We ran r2SCAN meta-GGA on VNi4S4 (I-42m) and found that its N(E) within ~0.2 eV of EF is 1.022 states/eV per atom.
When WPd2Au (R-3m) is calculated with r2SCAN meta-GGA, the N(E) within ~0.2 eV of EF is 0.773 states/eV per atom and the average electron speed at the Fermi level is 4.903 10⁵ m/s.
When Nb3Co3Al2 (R32, #155) is calculated with DFT-LDA, the N(E) within ~0.2 eV of EF is 0.823 states/eV per atom.
When Lu4AsTe3 (Cmmm, #65) is calculated with HSE06 hybrid DFT, the N(E) within ~0.2 eV of EF is 0.315 states/eV per atom.
We ran HSE06 hybrid DFT on TaCo (Immm, #71) and found that its N(E) within ~0.2 eV of EF is 0.495 states/eV per atom, its shear modulus (VRH average) is 89.93 GPa, its Young's modulus (Voigt–Reuss–Hill average) is 241.3 GPa, its total energy with respect to the Pnma structure is 70.95 meV atom⁻¹, its Hill-averaged Poisson ratio is 0.342 and its vL (polycrystal) is 5.139 km s⁻¹.
We ran TM on Fe3Ir (P4/mmm, #123) and found that its N(E) within ~0.2 eV of EF is 0.588 states/eV per atom, its average electron speed at the Fermi level is 3.483 10⁵ m/s, its electron spin polarization in an energy window around EF is -6.50 % and its maximum local spin moment is 2.755 μ_B.
We ran r2SCAN meta-GGA on FeRh4ZnCd2 (P4/mmm, #123) (remark: not the ground state) and found that its N(E) within ~0.2 eV of EF is 0.562 states/eV per atom, its electron spin polarization in an energy window around EF is -17.60 %, its maximum local spin moment is 3.526 μ_B and its orbital contribution to the magnetic moment of the most magnetic element is 0.072 μ_B.
We ran DFT (PBEsol) on Ni6SiSb (P4/mmm, #123) and found that its N(E) within ~0.2 eV of EF is 0.522 states/eV per atom.
We ran r2SCAN meta-GGA on Cu4Ag5 (I4/mmm, #139) and found that its N(E) within ~0.2 eV of EF is 0.265 states/eV per atom.
We ran DFT (PBEsol) on MnFe (Cmmm, #65) ((010) in-plane biaxial strain of +1.2%) (remark: doubtful) and found that its N(E) within ~0.2 eV of EF is 0.963 states/eV per atom, its maximum local spin moment is 1.468 μ_B, its strain energy per atom is 2.613 meV atom⁻¹, its ⟨σ∥⟩ (tension positive) is 3.348 GPa and its electron spin polarization in an energy window around EF is -8.11 %.
When Sr2PdLiAs2 (P-6m2, #187) (uniaxial strain ε = +1% along [010]) is calculated with revTPSS, the N(E) within ~0.2 eV of EF is 0.522 states/eV per atom.
When Cu2Co3In3 (P-62m, #189) is calculated with r2SCAN meta-GGA, the N(E) within ~0.2 eV of EF is 0.420 states/eV per atom, the electron spin polarization in an energy window around EF is -3.73 % and the maximum local spin moment is 1.665 μ_B.
When Hf3NiRh2 (P4/mmm, #123) is calculated with AM05, the N(E) within ~0.2 eV of EF is 0.905 states/eV per atom.
We ran OFR2 on TiNb4 (I4/m) (at 6 GPa) and found that its N(E) within ~0.2 eV of EF is 1.532 states/eV per atom.
When CoPt (P-3m1, #164) is calculated with DFT (PBEsol), the N(E) within ~0.2 eV of EF is 0.717 states/eV per atom, the average electron speed at the Fermi level is 4.855 10⁵ m/s, the electron spin polarization in an energy window around EF is -45.07 %, the maximum local spin moment is 1.840 μ_B and the orbital contribution to the magnetic moment of the most magnetic element is 0.081 μ_B. In the lab, CoPt (P4/mmm) shows an ordered moment of 1.7 μB (powder, for Co, neutron diffraction).
When Ni3CoSn3 (Cm, #8) is calculated with r2SCAN meta-GGA, the N(E) within ~0.2 eV of EF is 0.551 states/eV per atom, the electron spin polarization in an energy window around EF is -14.66 % and the maximum local spin moment is 1.695 μ_B.
When SnTe2 (I4/mcm, #140) (at the lattice parameters of PbTe2) is calculated with DFT (PBEsol), the N(E) within ~0.2 eV of EF is 0.215 states/eV per atom, the shear modulus (VRH average) is 12.81 GPa, the Young's modulus (Voigt–Reuss–Hill average) is 34.30 GPa, the C11 is 51.63 GPa, the C12 is 43.11 GPa and the C13 is 24.45 GPa.
We ran MS-PBEl on Ag2AuIn4 (C2/m) and found that its N(E) within ~0.2 eV of EF is 0.385 states/eV per atom.
When Zr4Mo3 (C2/m) is calculated with r2SCAN meta-GGA, the N(E) within ~0.2 eV of EF is 1.135 states/eV per atom.
We ran DFT (PBEsol) on FeCoNi (P3m1, #156) (at the lattice parameters of RuCoNi) and found that its N(E) within ~0.2 eV of EF is 1.198 states/eV per atom, its electron spin polarization in an energy window around EF is -72.62 % and its maximum local spin moment is 2.626 μ_B.
When Ru4CuAl5 (P4/mmm) is calculated with TASK, the N(E) within ~0.2 eV of EF is 0.547 states/eV per atom.
When Au2Bi3 (P63/mmc) is calculated with DFT (PBEsol), the N(E) within ~0.2 eV of EF is 0.450 states/eV per atom, the shear modulus (VRH average) is 8.05 GPa, the Young's modulus (Voigt–Reuss–Hill average) is 23.38 GPa, the C11 is 91.72 GPa, the C12 is 82.41 GPa and the C13 is 67.79 GPa.
When PtCoO2 (R-3m) (+3% uniaxial strain along [0001], other dimensions held) is calculated with rSCAN, the N(E) within ~0.2 eV of EF is 0.220 states/eV per atom and the average electron speed at the Fermi level is 4.962 10⁵ m/s.
When SrZrSb (I4/mmm, #139) (+3.6% biaxial strain in (001), no Poisson relaxation) is calculated with LDA (VWN), the N(E) within ~0.2 eV of EF is 1.058 states/eV per atom.